Calculated properties

According to r2SCAN, Th2NiIr (space group P2_1/m, monoclinic) has a crystal density of 13.09 g/cm³, an E_hull (compound itself excluded from the hull) of -22 meV/atom, a cohesion energy of 6.68 eV per atom and a density of states at the Fermi level of 0.59 per eV per atom.
According to derived from AMSET without the carriers' screening of phonons (r²SCAN's bands fitted to HSE06's, with spin-orbit coupling), and from the phonons' Boltzmann equation (r²SCAN+rVV10), CuZnGaSe3 (space group Cm) (temperature: 600, bands: hse06, carriers: electrons, doping: 19) has a ZT_max (n-type, T = 600 K, κph scaled from 300 K) of 0.092.
At the r2SCAN level, the (0001) Sb3Te2 surface (space group R-3m, rhombohedral) shows a surface energy per unit area of 0.13 J m⁻².
According to r2SCAN, the (110) Tl3NbSe4 surface (space group I-43m, cubic) has a surface energy per unit area of 0.13 J m⁻².
At the r2SCAN level, ZrAuIn (space group F-43m, cubic) shows a calculated energy band gap of 0.58 eV.
At the r2SCAN level, Rh3SnB (space group Pm-3m, cubic) shows an atomic volume of 13.9 Å^3/atom.
At the r²SCAN+rVV10 level, ThAgSn2 (space group I4/mmm, tetragonal) shows a crystal density of 9.56 g/cm³, an E_hull (compound itself excluded from the hull) of 2 meV/atom, a cohesion energy of 4.58 eV per atom and a density of states at the Fermi level of 0.48 per eV per atom.
According to HSE06, wurtzite GaSb (space group P6_3mc, hexagonal) has a calculated energy band gap of 0.71 eV. Measurements on GaSb (P63mc) find a band gap of 0.84 eV (nanostructure, monochromated valence EELS onset).
According to HSE06, BiAl(BO3)2 (space group C2, monoclinic) has a calculated minimum direct band gap of 6.03 eV.
At the r²SCAN+rVV10, for the best-conducting or the mean polarisation level, LiLa3Se4 (space group Cmmm, orthorhombic) shows a lowest plasmon energy (best-conducting or mean polarization) of 1.57 eV.
At the PBEsol, with HSE06's band energies level, chalcopyrite AgGaS2 (space group I-42d, tetragonal) shows a percentage of n-type resistivity due to acoustic-phonon scattering, rounded to the nearest 5% of 0.00 %, an electron momentum relaxation time of 56 fs, a best-axis electron mobility from a full-matrix-element calculation of 500 cm2/V·s, a thermopower magnitude at an electron density of 10¹⁸ cm⁻³ from the same model of 250 uV/K, an electron density-of-states effective mass (HSE06) of 0.19 m₀ and a μn in the basal plane of a hexagonal, trigonal or tetragonal structure of 470 cm2/V·s.
According to r²SCAN, for the best-conducting or the mean polarisation, MgZn2-type ScTc2 has a lowest plasmon energy (best-conducting or mean polarization) of 10.32 eV.
According to derived from AMSET without the carriers' screening of phonons (r²SCAN's bands fitted to HSE06's, with spin-orbit coupling), and from the phonons' Boltzmann equation (r²SCAN), MgAs2 (space group I4122) has a ZT_max (n-type, T = 600 K, κph scaled from 300 K) of 0.12.
At the r²SCAN+rVV10 level, the (312) W2Si surface (space group I4/mcm, tetragonal) shows a surface energy per unit area of 3.05 J m⁻².
At the r2SCAN level, the (111) Mn3Si surface (space group Pm-3n, cubic) shows a workfunction of 4.08 eV.
According to r2SCAN, KTlO2 (space group R-3m, rhombohedral) has an ε∞ (r2SCAN) of 4.53.